First-principles data

At the PET-OMAD-S (machine-learned potential) level, cubic AlGa3As4 (P-43m) (on the lattice of AlIn3As4) (remark: without LO-TO splitting) shows a maximum zone-center phonon frequency (no LO-TO splitting) of 281 cm⁻¹. At the SevenNet-0 (machine-learned potential) level, Li2GaBC2 (P-6m2) (remark: without LO-TO splitting) shows a maximum zone-center phonon frequency (no LO-TO splitting) of 805 cm⁻¹. According to PET-OMAD-S (machine-learned potential), hexagonal Au2GaBSi2 (P-6m2) (remark: without LO-TO splitting) has a maximum zone-center phonon frequency (no LO-TO splitting) of 494 cm⁻¹. At the PET-MAD-S 1.6 (machine-learned potential) level, Cd2SnSe2Te (Imm2) (remark: without LO-TO splitting) shows a maximum zone-center phonon frequency (no LO-TO splitting) of 136 cm⁻¹. According to PBEsol, Sc2ZnPb (P4/mmm) (+4.5% uniaxial strain along [100]) (remark: without LO-TO splitting) has a maximum zone-center phonon frequency (no LO-TO splitting) of 235 cm⁻¹. Measurements on HfZrSi2O8 (alloy, I41/amd) at ambient pressure find a highest zone-centre phonon of 1014 cm⁻¹ (Raman spectroscopy). According to MACE-MPA-0 (machine-learned potential), HfZrSi2O8 (I-4m2) (at 12 GPa) (remark: without LO-TO splitting) has a maximum zone-center phonon frequency (no LO-TO splitting) of 1030 cm⁻¹. At the MACE-MPA-0+D3(BJ) (machine-learned potential) level, monoclinic MgCdZn2Se4 (Pm) (remark: without LO-TO splitting) shows a maximum zone-center phonon frequency (no LO-TO splitting) of 282 cm⁻¹. According to optB88-vdW, tetragonal Co2GaAl (P4/mmm) (remark: without LO-TO splitting) has a maximum zone-center phonon frequency (no LO-TO splitting) of 342 cm⁻¹.